First-principles data

## GdPuO<sub>4</sub> in I4<sub>1</sub>/amd
DFT-r2SCAN results
net magnetic moment μ: 1.67 μB/atom

## Cu<sub>6</sub>RhF<sub>12</sub> in R-3
r2SCAN+U results
net magnetic moment μ: 0.16 μB/atom

## Fe<sub>4</sub>O<sub>3</sub>F<sub>5</sub> in Imm2
r2SCAN+U results
net magnetic moment μ: 0.08 μB/atom

## Y<sub>2</sub>Co<sub>3</sub>Ni in R-3m
DFT-r2SCAN results
net magnetic moment μ: 0.52 μB/atom

## Li<sub>3</sub>Sc<sub>2</sub>NpS<sub>6</sub> in C2/m
DFT-r2SCAN results
net magnetic moment μ: 0.00 μB/atom

## Y<sub>2</sub>NiGa in P4/mmm
DFT-r2SCAN results
net magnetic moment μ: 0.00 μB/atom

## Ba5PN5 in C2/m
DFT-r2SCAN results
net magnetic moment μ: 0.00 μB/atom

## EuAuIn2 in Cmcm
DFT-r2SCAN results
net magnetic moment μ: 1.77 μB/atom

## V3Rh4Zn in Pmma
DFT-r2SCAN results
net magnetic moment μ: 0.00 μB/atom

## Ba<sub>2</sub>GdAmO<sub>6</sub> in Fm-3m
DFT-r2SCAN results
net magnetic moment μ: 0.00 μB/atom

## K<sub>3</sub>HgF<sub>6</sub> in P2<sub>1</sub>/c
DFT-r2SCAN results
net magnetic moment μ: 0.10 μB/atom

## Y4RhIr3 in P4/mmm
DFT-r2SCAN results
net magnetic moment μ: 0.03 μB/atom

## CuC<sub>4</sub>N<sub>10</sub>H<sub>10</sub>Cl<sub>2</sub> in P-1
r2SCAN+rVV10 results
net magnetic moment μ: 0.04 μB/atom

## NpSnBr<sub>6</sub> in P-31c
r2SCAN+U results
net magnetic moment μ: 0.38 μB/atom

## VBr<sub>2</sub> in R-3m
r2SCAN+U+rVV10 results
net magnetic moment μ: 0.00 μB/atom

## LaCo13 in Fm-3c
DFT-r2SCAN results
net magnetic moment μ: 1.60 μB/atom
measured: net moment 1.45 μB/atom (from the saturation induction)

## Mn<sub>2</sub>Si in I4/mmm
DFT-r2SCAN results
net magnetic moment μ: 0.00 μB/atom

## La2NiPd4As3 in P-4m2
DFT-r2SCAN results
net magnetic moment μ: 0.00 μB/atom

## Mn2Ni3Pt3 in Pmmm
DFT-r2SCAN results
net magnetic moment μ: 1.34 μB/atom

## AgMnAsS3 in P4322
DFT-r2SCAN results
net magnetic moment μ: 0.00 μB/atom

## La<sub>4</sub>MgZn<sub>5</sub> in P4/mmm
DFT-r2SCAN results
net magnetic moment μ: 0.01 μB/atom

## Cs4CrCl6 in P4/mnc
r2SCAN+U+rVV10 results
net magnetic moment μ: 0.36 μB/atom

## Nb<sub>2</sub>CoIr<sub>5</sub> in Amm2
DFT-r2SCAN results
net magnetic moment μ: 0.00 μB/atom

## A15 Nb<sub>3</sub>Au
DFT-r2SCAN results
net magnetic moment μ: 0.17 μB/atom

## Na<sub>2</sub>CaLuF<sub>8</sub> in I-4m2
DFT-r2SCAN results
net magnetic moment μ: 0.08 μB/atom

## Sc<sub>4</sub>C<sub>2</sub>F in R-3m
DFT-r2SCAN results
net magnetic moment μ: 0.00 μB/atom

## K2Mn3V2O8(CO3) in P63/m
r2SCAN+U results
net magnetic moment μ: 0.00 μB/atom

## ScNi5 in Cmmm
DFT-r2SCAN results
net magnetic moment μ: 0.34 μB/atom

## CaLaMo<sub>2</sub>O<sub>6</sub> in Pm
r2SCAN+U results
net magnetic moment μ: 0.00 μB/atom

## FeSc<sub>4</sub>Cl<sub>5</sub> in P4<sub>2</sub>/nnm
DFT-r2SCAN results
net magnetic moment μ: 0.00 μB/atom

## Y<sub>11</sub>Si<sub>10</sub> in I4/mmm
DFT-r2SCAN results
net magnetic moment μ: 0.03 μB/atom

## InCrSnCl<sub>6</sub> in P312
r2SCAN+U+rVV10 results
net magnetic moment μ: 0.00 μB/atom